First-principles data

| crystal | symmetry | system | method | remark | net magnetic moment μ [μ_B/atom] | expt. |
|---|---|---|---|---|---|---|
| CrCs2F6 | - | (110) slab, about 13 Å thick, with Br for the outermost F | DFT-r2SCAN | - | 0.24 | - |
| Co3Pd | I4/mmm | (100) surface, 5.4 Å film | DFT-PBEsol | - | 1.50 | - |
| Ce2Pd2Cd | P4/mbm | - | DFT-r2SCAN | - | 0.36 | - |
| La2FeMoCu2Al10 | C2 | - | DFT-PBEsol | doubtful | 0.03 | - |
| Sn2FeLiO6 (001) surface | C2/c, no. 15 | 11.0 Å film | LDA+U | not the ground state | 0.50 | - |
| AlCoIrHf (110) surface | F-43m, no. 216 | 8.7 Å film | DFT-PBEsol | - | 0.00 | - |
| RhFe2Cr (100) surface | I4/mmm, no. 139 | 5.4 Å film | DFT-PBEsol | doubtful | 0.62 | - |
| ReMnSr2Si2 | P-4m2, no. 115 | - | r2SCAN+rVV10 | - | 0.49 | - |
| β-CrRbCl3 | - | - | GAM | not the ground state | 0.80 | - |
| TiMnIrGe | F-43m | (110) surface, 10.5 Å film | DFT-PBEsol | - | 0.25 | - |
| CrNaSe2 | R3m, no. 160 | - | DFT-PBEsol | - | 0.75 | CrNaSe2 (R-3m): saturation moment per atom = 0.75 μB (single crystal, in a saturating field, 2 K, SQUID magnetometry) |
| SmBiO2Br2 | P4mm | - | HLE17 | - | 0.83 | - |